Crystal  Symmetry  System  experiment  Method  Volume [Å³ per atom]
CsFeTiO4  P321  -  -  r2SCAN+U  19
PdS4Zr2  #6  no spin  -  r2SCAN+rVV10  21
Cu5LiSi2  #11  -  -  r²SCAN  12
PbCl2·2H2O  #1  no spin  -  r2SCAN+rVV10  15
AlN2V  #194  -  -  r²SCAN  8
Cs3CuF5  C2/c  -  -  r²SCAN  23
Cl3LiTi  #22  -  -  r2SCAN+U+rVV10  20
AlMg2S5Sc  #164  -  -  r²SCAN  20
Ru2MoGa  Fm-3m  -  -  PBE  14
ClCrSe  #198  -  -  PBE  20
Cr2IrRh  #194  -  -  r²SCAN  14
Cr3GeN  P-421m  -  volume 11.59 Å³/atom (diffraction)  PBE  11
Cs2LiScBr6  P-3m1  -  -  r²SCAN  33
Rh2Sr  #194  -  -  r²SCAN  19
Be7BAs3  Amm2  -  -  r²SCAN  12
Ag2CdFe2S5  #36  -  -  r²SCAN  22